| compound | space group | system | functional | remark | result | experimental value |
|---|---|---|---|---|---|---|
| CaTlScN2 | No. 160 | - | GGA-PBE | - | direction-averaged hole mass mh (harmonic mean) 1.917 m₀ | - |
| ordered Ga0.875Al0.125N | No. 156 | +1% isotropic strain within the (0001) plane | HSE06@PBE | - | calculated minimum direct band gap 3.311 eV | - |
| RbBr | No. 221 | -1% isotropic strain within the (001) plane | PBEsol+D3(BJ) | - | mean atomic volume 31.1 Å3/atom | unstrained RbBr (Fm-3m): volume = 40.65 Å³/atom (diffraction) |
| Cu2AlSb | No. 31 | - | GGA-PBE | - | mean atomic volume 17.0 Å3/atom | - |
| Pb3CGe2 | No. 119 | - | PET-OMAD-S (machine-learned potential) | - | mean atomic volume 26.8 Å3/atom | - |
| cubic perovskite SrHfO3 | - | at 5 gigapascals | B3LYP | - | calculated minimum direct band gap 6.001 eV | SrHfO3 (Pnma): band gap = 6.1 eV (film, spectroscopic ellipsometry) |
| Pt2Mo-type VNi2 | Immm | -2% uniaxial strain along [100] | LDA | - | electronic density of states near the Fermi level (within about 0.2 eV) 0.784 states/eV per atom; average vF 3.849 10⁵ m/s | - |
| MnFePtPd9 | No. 156 | - | MACE-MPA-0 (machine-learned potential) | without LO-TO splitting | highest phonon wavenumber at q = 0 (without LO–TO splitting) 211 cm^-1 | - |
| AlB2-type CrB2 | No. 191 | at 8 gigapascals | r²SCAN | - | total magnetic moment per atom 0.65 μ_B/atom | - |
| Ge5Si | No. 156 | +1.5% isotropic strain within the (11-20) plane | GGA-PBE | - | mean atomic volume 23.9 Å3/atom | - |
| Mn2HgSn | Pmmm | +1.5% biaxial strain in the (100) plane | GGA-PBE | - | cell parameter a 3.067 Å; length of lattice vector b 3.832 Å; unit cell dimension c 6.220 Å; density 9.751 g/cc; average nearest-neighbour interatomic distance 2.897 Å; d_min(Sn–first shell) 2.888 Å | - |
| MgSiO3 | No. 12 | - | RPBE | doubtful: it includes the strain energy of another functional's geometry | ΔHf -2.54 eV per atom | MgSiO3 (enstatite, Pbca): formation enthalpy = -1550 kJ/mol (298 K) |